Simulation summary

Calculations on SmSF [R-3m, No. 166] with SOGGA yield a calculated bandgap of 0.00 eV. Measurements on SmSF (P4/nmm) find a band gap of 2.53 eV (optical absorption edge). With PBEsol, we obtain for ZrTiW2C3 [Cm, No. 8] a calculated bandgap of 0.00 eV. With r2SCAN, we obtain for TaNi2Al5 [I4/mmm, No. 139] (at 6 gigapascals) a calculated bandgap of 0.00 eV. With HSE06, we obtain for Cu4CdHgSn2Te8 [Amm2] (at 4 GPa) a calculated bandgap of 0.55 eV. Calculations on Ru3Pt2NiAl2 [P4/mmm, No. 123] (+3.6% [001]/[110] shear strain) with HSE06 yield a calculated bandgap of 0.00 eV. With PBEsol, we obtain for Co2Ni2CuRu2 [Pm, No. 6] a calculated bandgap of 0.00 eV. With HSE06, we obtain for BaSrHf2O6 [R3m, No. 160] a calculated bandgap of 5.23 eV. Calculations on Ge2Al2S5 [P-3m1] with r2SCAN yield a calculated bandgap of 0.00 eV. With r2SCAN, we obtain for HgCd3Zn4Te8 [R3m, No. 160] (+1.2% [0001]/[1-100] shear strain) a calculated bandgap of 0.93 eV. With WC, we obtain for IrSbTe [Pmn21, No. 31] a calculated bandgap of 0.00 eV. With LAK, we obtain for TiSSe [C2] (I212121 order) a calculated bandgap of 1.38 eV. Calculations on Bi-IV (under biaxial strain of -2.25% in the (010) plane, other dimensions fixed) with HSEsol+SOC yield a calculated bandgap of 0.00 eV. In experiments on Bi (phase not stated), the band gap is 0.8 eV (monolayer, planar honeycomb bonded to SiC(0001), topologically nontrivial gap). With HSE06, we obtain for NaLiLuSbS4 [P2/m, No. 10] a calculated bandgap of 2.10 eV. Calculations on ZrS2O6 [P-3m1, No. 164] with LDA yield a calculated bandgap of 3.54 eV. With evGW0@r²SCAN, we obtain for KGaBr6 [P1, No. 1] (constrained to the RbGaBr6 lattice) a calculated bandgap of 5.52 eV. Calculations on CdSnSTe [P4/mmm, No. 123] (at 2 gigapascals) with HSEsol yield a calculated bandgap of 0.00 eV.